Computed values

Tl2CaF4 (I4/mmm) by HSE06 => V/N 20 Å³ per atom
beta-tin, uniaxial strain ∥ [110]: +1.5% by r2SCAN => V/N 28 Å³ per atom; vs experiment: unstrained Sn (I41/amd): volume = 27.05 Å³/atom (diffraction)
KLi2F3 (Immm, no. 71), -0.8% (010) biaxial strain by r2SCAN => V/N 11 Å³ per atom
BaZrAs2O8 (C2/m, no. 12) by r2SCAN => V/N 16 Å³ per atom
MgZrIn6 (P4/mmm, no. 123) by r2SCAN => V/N 23 Å³ per atom
HfTiSnPtSe8 (P2/m) by HSE06+D3(BJ) => V/N 22 Å³ per atom
indium monofluoride (InF) (P4/nmm, no. 129) by vdW-DF-cx => V/N 20 Å³ per atom
AuPbBi (P3m1, no. 156) by r2SCAN (remark: doubtful: it relaxed to a cell whose proportions differ from the given one's by over 8%) => V/N 30 Å³ per atom
Sb2O3 (P21/c), -3.6% biaxial strain in the (010) plane by PET-OMat-S+D3(BJ) (machine-learned potential) => V/N 16 Å³ per atom; vs experiment: unstrained Sb2O3 (Fd-3m): volume = 17.17 Å³/atom (diffraction)
Sr2HgI4 (R-3m, no. 166) by rVV10 => V/N 45 Å³ per atom
Ag3AuTe2 (R32) by PBEsol => V/N 28 Å³ per atom; vs experiment: Ag3AuTe2 (I4132): volume = 23.37 Å³/atom (diffraction)
Hg3Se2Te (Cm, no. 8) by N12 => V/N 31 Å³ per atom